Calculated properties

We ran HSE06 hybrid DFT on Cs2Rb2B2F8Te (No. 166) and found that its calculated E_g is 3.19 eV.

We ran HSE06 hybrid DFT on Mg4ZnO5 (C2/m) and found that its calculated E_g is 5.44 eV.

We ran r²SCANh on zincblende aluminum arsenide (No. 216) and found that its calculated E_g is 2.26 eV. Measurements on it find a band gap of 2.16 eV (298 K).

When In8Ga6AlMoF32 (C2/m) is calculated with HSE06 hybrid DFT, the calculated E_g is 3.35 eV.

We ran HSE06 hybrid DFT on potassium triniobate (No. 65) and found that its calculated E_g is 2.89 eV. In the lab, KNb3O8 (Cmcm) shows an optical gap of 3.06 eV (solid-state synthesis, photocatalyst powder).

We ran HSE06+D3 on radium telluride (No. 63) and found that its calculated E_g is 2.22 eV.

We ran GW (G0W0@r²SCAN) on dipotassium tungstate (No. 12) and found that its calculated E_g is 7.34 eV.

When CdLi2SiS4 (No. 31) is calculated with HSE06 hybrid DFT, the calculated E_g is 3.88 eV. In the lab, it shows a band gap of 3.76 eV.

When Sr4Li4Sb3As (No. 31) is calculated with r²SCAN+rVV10, the calculated E_g is 1.10 eV.

We ran HSE06 hybrid DFT on Mg3Si4O10F2 (Cc) and found that its calculated E_g is 7.47 eV.

When α-hafnium nitride iodide (start: r²SCAN) is calculated with GW (G0W0@r²SCAN), the calculated E_g is 3.35 eV.

When V8Bi7CaO32 (No. 1) is calculated with HSE06 hybrid DFT, the calculated E_g is 1.23 eV.

We ran r2SCAN meta-GGA on Lu10Li10O19 (No. 3) and found that its calculated E_g is 1.79 eV.

When KRbO (No. 216) is calculated with HSE06 hybrid DFT, the calculated E_g is 2.87 eV.

When Th6Pr4H6Se15 (No. 176) is calculated with HSE06 hybrid DFT (remark: 4f levels left out), the calculated E_g is 1.64 eV.

We ran r2SCAN meta-GGA on Zr5Ca3O13 (No. 2) and found that its calculated E_g is 4.53 eV.

We ran HSEsol on Mg24Tl2Te13Se13 (No. 146) and found that its calculated E_g is 1.42 eV.

When lanthanum orthotellurate (No. 4) is calculated with HSE06 hybrid DFT, the calculated E_g is 5.02 eV. Experiment gives La2TeO6 (P212121) a band gap of 4.3 eV (powder, diffuse reflectance).

When La3YS6 (C2/m) is calculated with HSE06 hybrid DFT, the calculated E_g is 2.71 eV.

When TaTlF6 (No. 148) is calculated with r²SCANh, the calculated E_g is 6.29 eV.

When wurtzite-derived cadmium tin nitride is calculated with HSE06 hybrid DFT, the calculated E_g is 0.84 eV.

When Ba2TlSbO6 (No. 12) is calculated with r2SCAN meta-GGA, the calculated E_g is 0.81 eV.

When AlZn2 (No. 123) is calculated with r2SCAN meta-GGA, the calculated E_g is 0.00 eV.

When Ga16In7SbN24 (No. 6) is calculated with HSE06 hybrid DFT, the calculated E_g is 0.83 eV.

We ran HSE06 hybrid DFT on hafnium titanate (No. 13) and found that its calculated E_g is 4.94 eV. In experiments on HfTiO4 (orthorhombic, Pbcn), the optical gap is 3.42 eV (film, annealed, indirect allowed transition, XPS Hf:Ti 0.38:0.62, optical absorption).

We ran evGW0 on Rh2MgS4 (No. 227) and found that its calculated E_g is 1.88 eV.

When YLa7O12 (No. 156) is calculated with HSE06 hybrid DFT, the calculated E_g is 5.26 eV.

We ran HSE06 hybrid DFT on lithium aluminum oxide (No. 15) and found that its calculated E_g is 8.27 eV.

We ran HSE06 hybrid DFT on Ti3PbO7 (No. 15) and found that its calculated E_g is 3.79 eV.

We ran r2SCAN meta-GGA on Y3RuSi3 (C2/m) and found that its calculated E_g is 0.00 eV.

We ran HSE06 hybrid DFT on NiBF6 (No. 12) and found that its calculated E_g is 0.97 eV.

When Pt2OS (P-4m2) is calculated with HSE06 hybrid DFT, the calculated E_g is 1.37 eV.